How well do first-principles methods describe Br (Cmce)?

Volume
- experiment: 31.89 Å³/atom (5 K, diffraction)
- experiment: 33.99 Å³/atom (250 K, diffraction)
- experiment: 32.99 Å³/atom (170 K, diffraction)
- calculated, r²SCAN+rVV10: 30.49 Å³/atom
- calculated, LDA: 27.41 Å³/atom
- calculated, vdW-DF-cx: 29.28 Å³/atom
- calculated, HSE06+D3: 35.82 Å³/atom
- calculated, r²SCAN+D3(BJ): 31.23 Å³/atom
- calculated, rev-vdW-DF2: 30.76 Å³/atom
- calculated, r²SCAN+D3: 31.3 Å³/atom
- calculated, PET-MAD-S 1.6+D3(BJ) (machine-learned potential): 31.26 Å³/atom
- calculated, rVV10: 30.81 Å³/atom
- calculated, PBEsol+D3(BJ): 27.8 Å³/atom
- calculated, PET-OMAD-S+D3(BJ) (machine-learned potential): 27.59 Å³/atom

Debye temperature
- experiment: 111 K (solid, calorimetric)
- calculated, r²SCAN+rVV10: 155 K

Density
- experiment: 4.2 g/cm³ (orthorhombic, 0 K)
- experiment: 4.05 g/cm³ (solid, solid)
- experiment: 3.937 g/cm³ (solid, solid at melting point)
- experiment: 4.1 g/cm³ (solid, solidified)
- calculated, rVV10: 4.306 g/cm³
- calculated, r²SCAN+D3: 4.24 g/cm³
- calculated, r²SCAN+rVV10: 4.35 g/cm³
- calculated, r²SCAN+D3(BJ): 4.248 g/cm³
- calculated, rev-vdW-DF2: 4.399 g/cm³
- calculated, HSE06+D3: 3.732 g/cm³